When CrB-type VB (c < a < b setting) is calculated with r²SCAN, the lattice constant a is 3.030 Å, the lattice constant b is 8.003 Å and the lattice constant c is 2.957 Å. Measurements on VB (Cmcm) find a = 3.062, b = 8.05, c = 2.973 Å (295 K, diffraction, on the paper's own axes). We ran r²SCAN on an O atom (bonded to 2 In, 1 Ga and 1 Zn at 1.90 to 2.31 Å) in amorphous In-Ga-Zn oxide (In:Ga:Zn = 3:1:2) (defect-free, quenched sample 5) (remark: such values missed their lab check; a learned potential made the glass) and found that its quadrupole coupling C_Q of ¹⁷O is -3.22 MHz and its field-gradient asymmetry η is 0.89. When an extra Ru atom in amorphous HfAl2O5 (charge 0, mean over cells' lowest sites) is calculated with r²SCAN+rVV10 on r²SCAN geometries (remark: not checked against measurements; a learned potential made the glass; the glass settled further in some cells), the solution energy (against bulk Ru) is 3.35 eV and the solution energy (against a free Ru atom) is -3.32 eV. When the aqueous cleavage of the Si-O bond of Si(OH)2-O in the ring Si(OH)2O(SiH2O) (a cluster model of strained SiO2) by F⁻ (3 additional explicit H₂O, etchant at 1 mol L⁻¹, associative reaction path) is calculated with DLPNO-CCSD(T)/CBS//B3LYP-D4 plus ωB97M-V/SMD solvation (remark: this method missed its lab check), the Gibbs energy of the reactant complex relative to the separated reactants (25 °C) is 11.0 kJ/mol, the Gibbs energy of the first transition state relative to the separated reactants (Si-F forms, 25 °C) is 28.6 kJ/mol, the Gibbs energy of the intermediate relative to the separated reactants (adduct, 25 °C) is -29.8 kJ/mol, the Gibbs energy of the second transition state relative to the separated reactants (Si-O breaks, 25 °C) is -28.2 kJ/mol and the Gibbs energy of the product complex relative to the separated reactants (25 °C) is -75.8 kJ/mol. When H_i defect in amorphous In-Ga-Zn oxide, cation ratio In:Ga:Zn = 1:1:4 (structure 2, 156 atoms per cell) is calculated with r²SCAN (remark: a learned potential made the glass; not checked against measurements), the mean energy over all O sites, relative to the most stable form found (charge +1) is 0.92 eV and the standard deviation of the energy over all O sites (charge +1) is 0.44 eV. When the reaction SiH2* → SiH* + H* (decomposition of an adsorbed fragment; the group's H moves to a surface Ge atom that is bonded to its site) bridging neighbouring atoms of two dimers in one row (Ge and Sn) on otherwise adsorbate-free Ge(001)-(2×1) (slab model with a 2.56 nm² lateral cell) is calculated with rev-vdW-DF2//r²SCAN+rVV10 (remark: r2SCAN+rVV10 missed its lab check on barriers; the surface rearranged as it relaxed), the activation barrier (from the start of the path) is 0.81 eV. We ran r²SCAN+rVV10 with HSE06 band edges on interstitial Pd in α-SnO in P4/nmm (remark: a lower state may be missing; a further charge may be stable; this method missed its lab check) and found that its only stable charge is 0.00 e. When gaseous Ir(hfac) (name: (hexafluoroacetylacetonato)iridium) is calculated with ωB97M-V//ωB97X-D3(BJ), the change in the cation's energy on relaxing from the neutral's geometry is -0.07 eV. We ran LAK on r²SCAN geometries on an O atom (neighbours Ga at 1.85 Å (which has 4 O), Ga at 1.86 Å (4 O), Zn at 1.90 Å (3 O); 2.54 Å from the defect) at interstitial H (charge 0; as H on metal; nearest metals Zn at 1.7 Å, In at 2.6 Å, In at 2.8 Å, In at 3.0 Å and Ga at 3.2 Å) in amorphous InGaZnO4 of low density (4.75 g/cm³) (remark: a learned potential made the glass; the structure isn't a minimum in HSE06; this form is never the stable one in HSE06) and found that its isotropic ¹⁷O hyperfine coupling is -23.2 MHz, its principal ¹⁷O hyperfine value (smallest in size) is -6.2 MHz, its principal ¹⁷O hyperfine value (middle in size) is -6.4 MHz and its principal ¹⁷O hyperfine value (largest in size) is -57.0 MHz. When O_ad on acac/Ru(0001) with an acac areal density of 2.5 nm⁻² (1.59 nm² cell, acac: acetylacetonate) is calculated with rev-vdW-DF2 (remark: this method missed its lab check on clean surfaces; the clean surface's cell may differ in width), the change in adsorption energy from the clean surface (positive if weaker) is 0.07 eV. We ran optB88-vdW//rev-vdW-DF2 on BH2F adsorbed on Mo(110) precovered with 23.2 B per nm² (1.12 nm² cell) (remark: the same calculation in rev-vdW-DF2 missed its lab check on clean surfaces; a bond is so stretched that an adsorbate may be little more than its pieces) and found that its adsorption energy (negative if bound) is -1.27 eV and its change in adsorption energy from the clean surface (positive if weaker) is 0.67 eV. When the etch step (*Ge)(*Si)(*SiCl)GeCl + HCl(g) → (*Ge)(*SiCl)GeCl2 + *SiH (HCl breaking the Ge-Si back bond) on Si0.5Ge0.5(100)-(2×1), with one Cl on each dimer atom (at the Ge that starts bonded to Cl at 2.16, Si at 2.41, Si at 2.47 and Ge at 2.44 Å, whose 2.41 Å bond breaks, 1.22 nm² cell) is calculated with r²SCAN+rVV10 (remark: not checked against measurements; one random arrangement of the alloy), the adsorption energy before reaction (negative if bound) is -0.17 eV and the reaction energy (from the separated reactants to the product, at the best site found) is 0.25 eV. We ran r²SCAN ΔSCF on r²SCAN+rVV10 geometries on a surface O atom (bonded to Si, and to Hf of the adsorbate; 0.2 Å below the adsorbate-free surface's top heavy atom) beside the adsorbed product of the step O-Hf(C5H5)(NMe2)2* + O3 → O-Hf(C5H5)(NMe2)(NMeCH2-OOOH)* (earlier: HfCp(NMe2)3 binds at O-H and loses NMe2 as HNMe2) on silanol-terminated SiO2 (α-cristobalite, (101) face) with 4.9 single ≡Si–OH sites per nm² (0.61 nm⁻² coverage) (remark: its lab check passed, but had no case like this; the product may have lower forms) and found that its core-level O 1s binding energy (from the vacuum level of the adsorbate-free surface, calibrated to one measured line) is 536.68 eV, its core-level O 1s binding-energy shift (relative to the substrate's own line) is -1.30 eV, its initial-state part of the O 1s shift (relative to the substrate's own line) is -0.54 eV and its final-state (screening) part of the O 1s shift (relative to the substrate's own line) is -0.76 eV. When the reaction ScCp2* + H* → Sc(Cp)* + CpH* on Al/Sc-terminated Al3Sc(111) is calculated with RPBE//rev-vdW-DF2 (remark: this method puts whole depositions too far uphill), the reaction energy (each species adsorbed separately) is 0.61 eV. When an isolated system of one neutral gallium atom and one neutral germanium atom (pair energy minus the sum of the isolated-atom energies, lowest state found) is calculated with scalar-relativistic CCSD(T) (remark: not checked against measurements), the interaction energy (2.2 Å apart) is -1.946 eV. We ran ωB97X-D3(BJ) on the transition state of the gas-phase ligand exchange WH2Cp2 + SiH2Cl2 → WHCp2Cl + SiH3Cl (on the singlet potential energy surface) and found that its Si-H distance (forming bond) is 1.49 Å and its Si-H Mayer bond order (forming bond) is 0.69. We ran r²SCAN+rVV10 on HfO2:Y,Ta (6.25 and 6.25 cat%, respectively) in the monoclinic P21/c phase (in-plane cell vectors of the polar phase's (001) plane scaled by -2% biaxial strain, own orientation of lowest energy, one special quasi-random Hf28Y2Ta2O64 cell) and found that its mean Bader charge of Y is 2.23 e, its mean Bader charge of Hf is 2.71 e, its mean Bader charge of Ta is 3.03 e and its mean Bader charge of O is -1.35 e. We ran r²SCAN+rVV10 on wurtzite GaN co-doped with Li (4.17% of cation sites) and P (4.17% of cation sites) (zero external stress, random alloy modelled by one Ga44Li2P2N48 SQS) (remark: this method missed its lab check) and found that its optical permittivity perpendicular to c is 5.34 and its optical permittivity along c is 5.49. When D019 WIr3 in P63/mmc (cell and coordinates from the r²SCAN meta-GGA) is calculated with r²SCAN + SOC + Boltzmann transport with a constant relaxation time (remark: the same calculation in r2SCAN missed its lab check on Hall coefficients for a constant mean free path; a component's sign depends on the scattering that is assumed), the ordinary weak-field Hall coefficient at 295 K (negative if electron-like) (field along a) is 0.751 ×10⁻¹⁰ m³/C, the ordinary weak-field Hall coefficient at 295 K (negative if electron-like) (field along c) is 4.98 ×10⁻¹⁰ m³/C and the ordinary weak-field Hall coefficient at 295 K (negative if electron-like) (averaged over directions) is 2.16 ×10⁻¹⁰ m³/C. When the formation of 2 OH* from H2O* and O* on the Ir(111) facet is calculated with rev-vdW-DF2 (remark: not checked against measurements), the reaction energy (each species adsorbed separately) is 0.49 eV. When an F atom (in F3Mo; bonded to Mo; accepting an H bond from O; one of 3 alike) of the adsorbed product of the step O-H* + (O)2MoF4* → (O)3MoF3* + HF (earlier: MoF6 binds at O-H and loses F as HF, then the grafted group loses F as HF to another O-H) on hydroxylated alpha-phase Al2O3 (0001) with 15.3 × 10¹⁴ bridging OH groups per cm² (0.73 nm⁻² coverage) is calculated with PBEsol ΔSCF on r²SCAN+rVV10 geometries (remark: its lab check passed, but had no case like this; the product may have lower forms), the core-level F 1s binding energy (from the vacuum level of the adsorbate-free surface, calibrated to one measured line) is 688.21 eV. When the reaction Si-C + NH3 → Si-NH2 + H-C of one molecule with one Si-C bond in hydrogenated amorphous silicon carbonitride (SiCN:H) with 21% H (modelled as Si46N32C26H28) (at one 1.88 Å bond picked as typical, with the attacked Si bonded to 2 N and 2 C, and the leaving C to 1 H and 3 Si at angles of 109°, 114° and 116° to the bond, in the product) is calculated with r²SCAN+rVV10 (remark: the glass is a bond-switching model), the distance from the attacked Si to the leaving C is 2.79 Å, the distance from the attacked Si to the molecule's N is 1.73 Å, the distance from the molecule's N to the transferred H is 1.97 Å and the distance from the leaving C to the transferred H is 1.08 Å. When Ru(0001)/TiN(111)(7 atomic planes, N-terminated, rock salt)/Ru(0001), with hcp Ru on both sides (bottom-to-top order, 9:7:9 commensurate interface supercell (surface cells per layer), max. strain 1.6%, layer-to-layer twist of close-packed rows 19°, then 19°) is calculated with r²SCAN (remark: an idealized interface), the interlayer spacing (between the lower Ru and the TiN) is 1.77 Å, the shortest Ru-N distance (between the lower Ru and the TiN) is 2.00 Å and the shortest Ru-Ti distance (between the lower Ru and the TiN) is 2.83 Å. When SiH4 adsorbate on a hydroxylated monoclinic ZrO2(-111) surface with a bridging OH coverage of 4.5 per nm² (0.75 intact molecules per nm²) is calculated with ωB97M-V//r²SCAN+rVV10 (remark: not checked against measurements; a bond of the surface opens), the adsorption energy (negative if bound) is -0.77 eV.